GW (G₀W₀@PBE) predicts that ordered SnS0.5Se0.5 in Pmn2_1, orthorhombic has a calculated lowest direct band-gap energy E_dir of 1.113 eV.

PBEsol predicts that vacancy-ordered double perovskite SnCs2Cl6 (+2.4% biaxial (001) strain at constant perpendicular cell length) (remark: doubtful) has a harmonic average of the effective mass of holes over crystal directions of 1.893 mₑ.

PBE predicts that Au2YBaO5 in P4/mmm, tetragonal has a N(E) within ~0.2 eV of E_F of 0.374 states/eV per atom.

PBEsol gives NbSrO3 in Pm-3m, cubic (with the lattice vectors of SrFeO3) a longitudinal wave speed c_L in a polycrystal of 8.896 km/s, a polycrystalline transverse sound velocity of 4.285 km/s and a Debye temperature from elastic wave velocities of 646.1 K.

PBEsol gives ilmenite-type SnZnO3 an average volume per atom of 11.5 Å3/atom.

LDA gives Ta2MoCo9 in R3m a N(E) within ~0.4 eV of E_F of 0.967 states/eV per atom.

PBEsol predicts that Ni2MnCo2Ru5 in P4/mmm, tetragonal has a net magnetization of 0.62 μB/atom.

SevenNet-l3i5 (machine-learned potential) predicts that ordered CoGe0.5Si0.5 in Pmn2_1, orthorhombic has a formation enthalpy of -0.37 eV per atom.

PET-OMat-S (machine-learned potential) gives tetragonal perovskite TiPbO3 (-1.6% uniaxial strain parallel to [110]) (remark: doubtful: it relaxed to a cell whose proportions differ from the given one's by over 8%) a ΔE vs. the undeformed cell of 1.943 meV atom⁻¹ and a uniaxial stress (tension positive) of -2.732 GPa.

PBEsol predicts that HfSi5N8 in Pm, monoclinic ((001) plane strained biaxially by +1.2%) has a largest N–ligand distance in the first coordination shell of 1.812 Å and a strain component in the direction normal to (001) of -0.922 %.

HSE06 gives ordered SnTe0.75Se0.25 in R3m, rhombohedral (with the lattice vectors of Ge4Te3Se) (remark: doubtful: the step to a band edge, which was taken from another method's bands, may not hold here) a calculated energy gap of 0.00 eV.

TPSS predicts that Au2InAs2P in P3m1, trigonal (remark: doubtful: it includes the strain energy of another functional's geometry) has a formation enthalpy of 0.26 eV per atom.

r2SCAN gives NbS2F in Amm2 (remark: doubtful: it includes the strain energy of another functional's geometry) a formation enthalpy of -1.38 eV per atom.

PBEsol predicts that HfNbTi2O8 in Pmmm (at 8 GPa) has an average volume per atom of 10.9 Å3/atom.

LDA gives Ba2ZrSnO6 in P4/mmm a calculated energy gap of 3.62 eV. Experimentally, BaZr0.5Sn0.5O3 (alloy, Pm-3m) has a band gap of 4.2 eV (UV-vis diffuse reflectance at room temperature).

PBE gives CaF2 in Fm-3m, cubic (with the lattice vectors of CdF2) (remark: without LO-TO splitting) a top zone-centre optical mode of 312 cm^-1. As measured, unstrained CaF2 (fluorite, Fm-3m) has a highest zone-centre phonon of 323 cm⁻¹ (single crystal, 300 K, Raman spectroscopy).

PBE+U predicts that CsKCr2F8 in P4/nmm has a maximum local spin moment of 2.900 μ_B.

MACE-MPA-0 (machine-learned potential) predicts that Mn2BaSrO5 in Pmmm, orthorhombic has a lowest Γ-point phonon frequency excluding acoustic modes (imaginary reported as negative) of 52.72 cm^-1.

rSCAN gives AuIn in P4/mmm (remark: doubtful: it includes the strain energy of another functional's geometry) a formation enthalpy of -0.14 eV per atom. As measured, AuIn (phase not stated) has a formation enthalpy of -10.8 kcal/mol (298.15 K).

PBE+D3(BJ) gives TiAsCl in P3m1 (+3% biaxial strain in the (0001) plane) a unit-cell parameter a of 3.561 Å, a unit cell dimension c of 5.816 Å, a mass per unit volume of 4.115 g/cm^3, an average nearest-neighbor distance ⟨d_NN⟩ of 2.521 Å, a smallest first-neighbour distance of chlorine of 2.586 Å and a largest Cl–ligand distance in the first coordination shell of 2.586 Å.

SevenNet-0 (machine-learned potential) predicts that ordered Ge0.25Si0.75O2 in Cmmm, orthorhombic ((001) plane strained biaxially by +0.8%) has an average volume per atom of 8.5 Å3/atom.

PBEsol predicts that β-Cu2P2O7 ((100) plane strained biaxially by -0.5%) (remark: not the ground state) has a net magnetization of 0.17 μB/atom.

PBE+U predicts that CoLa4LiO8 in Cmmm, orthorhombic has a formation enthalpy of -3.25 eV per atom.

PBE predicts that SnMoO4 in Cmmm, orthorhombic ([010], [100] shear strain component = +2.4%) has a N(E) within ~0.4 eV of E_F of 0.407 states/eV per atom, a maximum local spin moment of 1.469 μ_B, a ΔE vs. the undeformed cell of 0.866 meV atom⁻¹ and a shearing stress of 0.947 GPa.

PBE gives ordered Hf0.5Zr0.5N in P-6m2, hexagonal ((11-20) plane strained biaxially by +1.5%) (remark: doubtful) an average v_F of 4.583 10⁵ m/s.

PBEsol predicts that Nb3TiO8 in P2/m, monoclinic has a mean Nb-site bond distance (CN = 6) of 2.037 Å.

PBE predicts that CuGaSSe in P3m1 (-0.5% biaxial strain in the (11-20) plane) has a N(E) within ~0.2 eV of E_F of 0.258 states/eV per atom, an average v_F of 2.395 10⁵ m/s, a ΔE vs. the undeformed cell of 0.349 meV atom⁻¹ and an average in-plane stress (tensile positive) of -0.480 GPa.

HSE06@PBE predicts that Li2SbNbO6 in R-3, rhombohedral (+1% uniaxial strain parallel to [11-20]) has a calculated lowest direct band-gap energy E_dir of 5.183 eV.

PET-OMat-S (machine-learned potential) predicts that Ti2NbZrGe2Si6 in C2, monoclinic has a Hill-averaged shear modulus G_H of 96.41 GPa, a VRH-averaged elastic modulus E of 232.7 GPa, a VRH Poisson's ratio of 0.207, a longitudinal wave speed c_L in a polycrystal of 7.004 km/s, a polycrystalline transverse sound velocity of 4.258 km/s and a Debye temperature from elastic wave velocities of 562.4 K.

r2SCAN predicts that L21 InAu2Y has a N(E) within ~0.2 eV of E_F of 0.391 states/eV per atom and an average v_F of 8.876 10⁵ m/s.

WC gives ordered NbAs0.5P0.5 in Imm2, orthorhombic ((001) plane strained biaxially by +1.6%) (remark: doubtful) a N(E) within ~0.2 eV of E_F of 0.170 states/eV per atom and an average v_F of 3.218 10⁵ m/s.

PET-OMAD-S (machine-learned potential) gives Cu2NI in I-4m2 an average volume per atom of 19.3 Å3/atom.